Computed values

At the r²SCAN+D4 level, Ga2IBr (space group P-1) shows a volume of 32.8 Å³/atom.
At the r²SCAN+rVV10 level, Hg3S2F2 (space group I213) shows a volume of 18.9 Å³/atom. When it is measured, the volume is 19.26 Å³/atom (diffraction).
At the hybrid DFT (HSE06) level, PdS2 (space group Pbca) shows a volume of 22.1 Å³/atom. Measurements on it find a volume of 18.99 Å³/atom (diffraction).
According to DFT (r2SCAN), VMoO5(OH) (space group P1) has a volume of 12.0 Å³/atom.
According to r²SCAN+rVV10, RbGeBr3 (space group Amm2) has a volume of 33.2 Å³/atom. In the lab, RbGeBr3 (Pna21) shows a volume of 34.80 Å³/atom (diffraction).
At the DFT (PBEsol) level, Sc3MoAl3Ge2 (space group P-62m) shows a volume of 17.6 Å³/atom.
According to DFT (r2SCAN), BaPb4(PO4)3(OH) (space group P63) has a volume of 14.8 Å³/atom.
According to DFT (r2SCAN), Ti2O3F2 (space group Cmmm) has a volume of 12.7 Å³/atom.